* hcp Li [P63/mmc], W substituting for Li, 1 in 48: DFT (PBEsol) density of states within about 0.4 eV of the Fermi level 0.514 states/eV per atom
* paraelectric SbSI [Pnma, orthorhombic], substitutional Sn on the Sb site (SnSb), 1 out of 8: r²SCAN0 (remark: doubtful: a missing or small moment may come from starting with too little spin, or none) calculated widest gap near the Fermi level 1.737 eV, calculated gap between filled and empty levels 0.000 eV, net spin moment of the cell 0.000 μB, largest spin moment on one atom 0.000 μB; vs expt.: undoped SbSI (paraelectric, Pnma): optical gap = 1.95 eV (300 K, optical absorption edge)
* CuAl2 [P-3m1, trigonal], substitutional Sn on the Al site (SnAl), 1 out of 18: DFT (PBE) density of states within about 0.4 eV of the Fermi level 0.263 states/eV per atom
* W2MoN3 [P-6m2], (11-20) surface, 8.5 Å film: SevenNet-l3i5 (machine-learned potential) surface energy 1.7 J/m²
* B2 RhFe [Pm-3m, cubic]: DFT (PBEsol) mean Fermi velocity 3.089 10⁵ m/s, spin polarisation near the Fermi level -77.81 %, largest spin moment on one atom 3.200 μB; vs expt.: ordered moment = 3.3 μB (CsCl type, for Fe, antiferromagnetic state, low temperature, near-equiatomic)
* monoclinic CoGe(100), 11.6 Å thick film: DFT (PBE) mean distance to the nearest neighbour 2.373 Å, distance between the film's outermost nuclei 10.21 Å, shortest distance between two atoms 2.307 Å
* Zr2TiN3 [P-3m1], (10-10) surface, 10.9 Å film: DFT (PBE) density of states within about 0.2 eV of the Fermi level 0.373 states/eV per atom
* GeSb2Se4 [R3m], sheet, 1 layer: DFT-LDA (remark: doubtful) ionization energy 5.9 eV
* AgCuNiSn [F-43m]: DFT (PBEsol) formation energy 0.0 eV per atom
* TiZrSr2O6 [I4/m, tetragonal], substitutional Sb on the Zr site (SbZr), 1 out of 4: DFT (PBEsol) (remark: doubtful) substitution energy 7.2 eV
* SnW3O8 [Immm]: DFT (PBEsol) volume 11 Å³ per atom
* 15R-SiC, neutral H in an interstitial position (H(i)), 40-atom simulation cell: DFT (PBEsol) largest shift of a host atom 0.131 Å
* Mo4W2TaTi [R-3m, rhombohedral], substitutional Fe on the Ti site (FeTi), 1 out of 4: DFT-LDA (remark: doubtful) net spin moment of the cell 1.712 μB
* SnSi3Ge4 [Cm, monoclinic], substitutional B on the Si site (BSi) (site 2 of 3), x_B = 16.7%: r2SCAN meta-GGA lattice constant a 13.23 Å, lattice constant b 3.898 Å, lattice constant c 6.861 Å, mean distance from the doped site to its 4 nearest neighbours 2.164 Å, change in volume per atom -5.039 %
* Ta2O5 [Pmmn], (010) surface, 19.7 Å film: DFT (PBE) ionization energy 5.6 eV
* Sn3Mg2O8(100) [C2/m, monoclinic], 4.9 Å thick film: DFT (PBEsol) surface energy 0.6 J/m²
* graphite (C) [P63/mmc, hexagonal], P substitutional (PC) (site 1 of 2), 1 out of 48: r2SCAN meta-GGA (remark: doubtful) net spin moment of the cell 0.265 μB, largest spin moment on one atom 0.018 μB
* CrOBr, sheet: DFT (PBEsol) magnetic moment 1.0 μB per atom
* AlGa3As4(11-20) [P3m1, trigonal], 6.1 Å thick film: DFT (PBEsol) electron affinity 4.4 eV
* PdBa2O3(100) [Immm, orthorhombic], 3.9 Å thick film: r2SCAN meta-GGA surface energy 0.7 J/m²
* Al2Ga3P2As3(100) [Imm2, orthorhombic], 6.0 Å thick film: PBEsol+D3(BJ) calculated smallest direct gap 0.633 eV
* SnPbI6 [R3, rhombohedral]: PBE+D3 volume 44 Å³ per atom
* FeCo(010) [Cmmm, orthorhombic], 6.0 Å thick film: DFT-LDA (remark: doubtful: it includes the strain energy of another functional's geometry) surface energy 2.8 J/m²
* NiCoAs2 [Pmma, orthorhombic]: DFT (PBEsol) formation energy -0.3 eV per atom
* Sn3Ge [P-4m2], neutral Ge vacancy, under -1.6% of biaxial strain in the (001) plane, 32-atom cell: r2SCAN meta-GGA density of states within about 0.4 eV of the Fermi level 0.286 states/eV per atom
* w-BN [P63mc], (11-20) surface, 3.8 Å film: HSE06@PBE calculated smallest direct gap 4.165 eV; vs expt.: BN (hexagonal (h-BN), P63/mmc): smallest direct gap = 6.4 eV (film, 300 K, photocurrent spectroscopy)
* GaIn2NAs2 [I-4m2, tetragonal]: DFT (PBE) lattice constant a 4.005 Å, lattice constant c 16.92 Å, density 5.668 g/cm³, mean distance to the nearest neighbour 2.375 Å, mean distance from N to its 4 nearest neighbours 2.286 Å
* TiSn2S4Se2 [Cm], sheet, 1 layer: DFT-LDA formation energy -0.6 eV per atom
* TaMoS2Se2 [P3m1, trigonal], substitutional As on the S site (AsS) (next to 3 Ta), 1 out of 8: rev-vdW-DF2 (remark: doubtful: it includes the strain energy of another functional's geometry) substitution energy 2.3 eV
* Pt4Si3Ge [Pm, monoclinic], -3% biaxial strain in the (001) plane, indexed on the ordered cell: DFT (PBE) density of states within about 0.4 eV of the Fermi level 0.282 states/eV per atom
* In2CuLiF8 [C2/m, monoclinic]: PET-MAD-S 1.6 (machine-learned potential) (remark: doubtful) formation energy -2.6 eV per atom
* Al5CoMoTi [P4/mmm, tetragonal], substitutional Sc on the Mo site (ScMo), 1 out of 4: DFT (PBEsol) (remark: doubtful: it includes the strain energy of another functional's geometry) substitution energy -0.5 eV